Calculated properties

SnCSe4 in C2/m by MACE-MPA-0 (machine-learned potential) → volume 28 Å³/atom
In2GaAlP4 in P1, #1, P1 atomic arrangement with 50% mixed pairs by GGA-PBEsol → volume 23 Å³/atom
Ca5CdO6 in Cm, #8, uniaxial strain ∥ [100]: -1.5% by GGA-PBEsol → volume 16 Å³/atom
Nd4NiGa12 in Im-3m by GGA-PBE → volume 20 Å³/atom
SnGeSb2Te5 in R3m, #160, (0001) biaxial strain, ε = -1.2% by rev-vdW-DF2 → volume 32 Å³/atom
TaWAl4 in Cmmm, #65 by GGA-PBE → volume 16 Å³/atom
rock-salt GeS by r²SCAN → volume 20 Å³/atom; vs experimental value: GeS (Pnma): volume 20.48 Å³/atom (diffraction)
Na2Si2O5 in Ccc2, #37 by r²SCAN → volume 14 Å³/atom; vs experimental value: Na2Si2O5 (P21/c): volume 13.09 Å³/atom (diffraction)
TaWO4 in P-6m2, #187 by rVV10 → volume 12 Å³/atom
HfV3Si4 in Pmm2, +2% biaxial strain in the (100) plane by GGA-PBE → volume 14 Å³/atom
SnSi2O6 in C2/c, #15, (100) biaxial strain, ε = +1% by SevenNet-0 (machine-learned potential) → volume 13 Å³/atom
In2Au2O3Te3 in C2, #5 by GGA-PBE → volume 23 Å³/atom
MnRu2Co in Imm2, #44 by GGA-PBE → volume 13 Å³/atom
K3NaS2O8 in P-3m1, #164 by SevenNet-0+D3(BJ) (machine-learned potential) → volume 15 Å³/atom; vs experimental value: volume 14.59 Å³/atom (diffraction)
In2GaAs2Sb in P3m1, #156 by GGA-PBEsol → volume 28 Å³/atom
NaH4GaO4 in P2/m, #10 by PBE+D3(BJ) → volume 9 Å³/atom
FeCo2Ni in P4mm, #99 by EAM (force field) → volume 11 Å³/atom
rock-salt SnTe by GGA-PBEsol → volume 31 Å³/atom; vs experimental value: volume 31.45 Å³/atom (diffraction)
PbMoO3 in Pm-3m, #221, at a pressure of 20 GPa by r²SCAN → volume 12 Å³/atom
InS in P-6m2, #187, at a pressure of 1.5 GPa by PBE+D3(BJ) → volume 25 Å³/atom; vs experimental value: InS (Pnnm) at ambient pressure: volume 23.29 Å³/atom (diffraction)
V2O4Se in C2/m, #12, at a pressure of 6 GPa by WC → volume 17 Å³/atom
Ta10Ge3Si3 in Fmm2, #42, uniaxial strain ∥ [100]: +1% by GGA-PBE → volume 16 Å³/atom
Ti3SiGe4 in P-43m, #215 by rev-vdW-DF2 → volume 25 Å³/atom
SnGe2Te3 in P-3m1, #164 by GGA-PBEsol → volume 28 Å³/atom
In6GaSbAs6 in R3m, #160 by GGA-PBEsol → volume 28 Å³/atom
AuCuSn2 in P3m1, #156, uniaxial strain ∥ [0001]: -1% by PET-OMat-S (machine-learned potential) → volume 22 Å³/atom
Y2TaNbO8 in C222 by CHGNet 0.3.0 (machine-learned potential) → volume 15 Å³/atom
Ge8SSe7 in Cm by rev-vdW-DF2 → volume 23 Å³/atom
NaPb3 in P4/mmm, #123, (110) biaxial strain, ε = -2.25% by r²SCAN → volume 29 Å³/atom; vs experimental value: unstrained NaPb3 (Pm-3m): volume 29.13 Å³/atom (diffraction)
ZnAl2P2I2 in C2, +2% biaxial strain in the (001) plane by MACE-MPA-0 (machine-learned potential) → volume 30 Å³/atom
La2AsF2Cl in P4mm, #99 by PET-MAD-S 1.6 (machine-learned potential) → volume 20 Å³/atom
cubic perovskite CaZrO3, at a pressure of 6 GPa by rSCAN → volume 13 Å³/atom; vs experimental value: CaZrO3 (Pm-3m) at ambient pressure: volume 12.99 Å³/atom (diffraction)